DFT results

WC run on Ba₃TaTi₂O₉ (space group P4/mmm), biaxial ε_∥ = +2%, (001) plane finished: N(E) within ~0.4 eV of E_F = 0.193 states/eV per atom
PBEsol run on WMoC (space group Pnc2), +1% uniaxial strain parallel to [100] finished: N(E) within ~0.4 eV of E_F = 0.518 states/eV per atom, E(ε) − E(0) = 1.441 meV atom⁻¹, σ_uniaxial (tensile > 0) = 4.002 GPa
PBEsol run on Ta₃Mo₂CrN₆ (space group P3m1) finished: N(E) within ~0.4 eV of E_F = 0.433 states/eV per atom
PBE run on MgCo₃Ni₃Sn₆ (space group Cmm2) finished: N(E) within ~0.4 eV of E_F = 0.582 states/eV per atom, spin polarisation near the Fermi level = -7.65 %, largest local magnetic moment (spin contribution) = 0.639 Bohr magnetons
PBEsol run on In₄AuAlAs₅P (space group Cm) finished: N(E) within ~0.4 eV of E_F = 0.299 states/eV per atom
r2SCAN+rVV10 run on Cr₂CN (space group P4/mmm) finished: N(E) within ~0.4 eV of E_F = 0.480 states/eV per atom, largest local magnetic moment (spin contribution) = 2.511 Bohr magnetons
PBE run on V₃PtZn₈ (space group P4/mmm) (remark: not the ground state; doubtful) finished: N(E) within ~0.4 eV of E_F = 0.648 states/eV per atom, spin polarisation near the Fermi level = 17.31 %, largest local magnetic moment (spin contribution) = 1.283 Bohr magnetons
r2SCAN+rVV10 run on HfVN₂ (space group P4/mmm), spin polarization neglected finished: N(E) within ~0.4 eV of E_F = 0.711 states/eV per atom
LAK run on CoNi₄Si₁₀ (space group R3̄m) finished: N(E) within ~0.4 eV of E_F = 0.188 states/eV per atom
RPBE run on HfMo₂N₃ (space group P6̄m2) finished: N(E) within ~0.4 eV of E_F = 0.401 states/eV per atom
rev-vdW-DF2 run on ZrMo₃S₈ (space group Pmm2) (remark: doubtful: the average over energy may be far from the value at the Fermi level itself, and can even change the other way) finished: N(E) within ~0.4 eV of E_F = 0.305 states/eV per atom
RPBE run on L11 CoPt, spin polarization neglected finished: N(E) within ~0.4 eV of E_F = 2.158 states/eV per atom
PBEsol run on orthorhombic LaVO₃, FM finished: N(E) within ~0.4 eV of E_F = 0.500 states/eV per atom, spin polarisation near the Fermi level = 93.54 %, largest local magnetic moment (spin contribution) = 1.437 Bohr magnetons [lab value: LaVO3 (Pnma): ordered moment = 1.2 μB (for V)]
LDA run on Hf₂VN₃ (space group P2₁/m), FM finished: N(E) within ~0.4 eV of E_F = 0.511 states/eV per atom, largest local magnetic moment (spin contribution) = 0.001 Bohr magnetons
TPSS run on pyrite-type PdSe₂ finished: N(E) within ~0.4 eV of E_F = 0.570 states/eV per atom
LDA run on KCoF₃ (space group P4/mmm), P = 4.5 GPa finished: N(E) within ~0.4 eV of E_F = 0.704 states/eV per atom, largest local magnetic moment (spin contribution) = 2.549 Bohr magnetons [lab value: KCoF3 (P4/mmm) at ambient pressure: ordered moment = 3.33 μB (powder, for Co, neutron diffraction)]
PBE run on Ta₂ZrN₃ (space group P6̄m2) finished: N(E) within ~0.4 eV of E_F = 0.382 states/eV per atom
LAK run on W2C (space group Pbcn) finished: N(E) within ~0.4 eV of E_F = 0.437 states/eV per atom
LDA run on Nb₃WO₈ (space group Cmmm), biaxial ε_∥ = -2%, (010) plane finished: N(E) within ~0.4 eV of E_F = 0.432 states/eV per atom
r2SCAN run on NbWMo₂Ge₈ (space group Pmmm) finished: N(E) within ~0.4 eV of E_F = 0.257 states/eV per atom
r2SCAN run on SrRuO3 (space group Pnma), +2.4% biaxial strain in the (100) plane, other dimensions held (remark: doubtful) finished: N(E) within ~0.4 eV of E_F = 0.872 states/eV per atom
WC run on Ti₃Nb₃Al₂C₄ (space group P3m1) finished: N(E) within ~0.4 eV of E_F = 0.359 states/eV per atom
WC run on Bi (space group P4/nmm) finished: N(E) within ~0.4 eV of E_F = 0.569 states/eV per atom
r2SCAN run on Hf₃Ti₅Si₈ (space group Pmm2), P = 5 GPa finished: N(E) within ~0.4 eV of E_F = 0.453 states/eV per atom
PBEsol run on Pd₄GeSi₃ (space group P2₁) finished: N(E) within ~0.4 eV of E_F = 0.308 states/eV per atom
PBEsol run on Ti2CN (space group Cm) finished: N(E) within ~0.4 eV of E_F = 0.304 states/eV per atom
LDA (VWN) run on Mo₃ReS₈ (space group P6̄m2) finished: N(E) within ~0.4 eV of E_F = 0.257 states/eV per atom
rVV10 run on CuO (space group Cmce) finished: N(E) within ~0.4 eV of E_F = 0.733 states/eV per atom
PBE run on Co₂Al₁₃Cd (space group Amm2), biaxial ε_∥ = -0.5%, (001) plane finished: N(E) within ~0.4 eV of E_F = 0.410 states/eV per atom, E(ε) − E(0) = 0.362 meV atom⁻¹, average in-plane stress (tensile positive) = -0.757 GPa
r2SCAN run on La3TiAl2O9 (space group P4/mmm), +2% biaxial strain in the (001) plane finished: N(E) within ~0.4 eV of E_F = 0.179 states/eV per atom, spin polarisation near the Fermi level = 53.39 %, largest local magnetic moment (spin contribution) = 0.557 Bohr magnetons
LDA run on magnesioferrite (MgFe₂O₄), cell parameters taken from MnFe₂O₄ finished: N(E) within ~0.4 eV of E_F = 0.529 states/eV per atom, spin polarisation near the Fermi level = 2.45 %, largest local magnetic moment (spin contribution) = 4.056 Bohr magnetons [lab value: MgFe2O4 (spinel, Fd-3m): ordered moment = 3.89 μB (for Fe, Fe3+ on tetrahedral A site, 14 mol% Mg on A sites, neutron diffraction)]
r2SCAN run on TiRuNi2Si8 (space group P2/m) finished: N(E) within ~0.4 eV of E_F = 0.265 states/eV per atom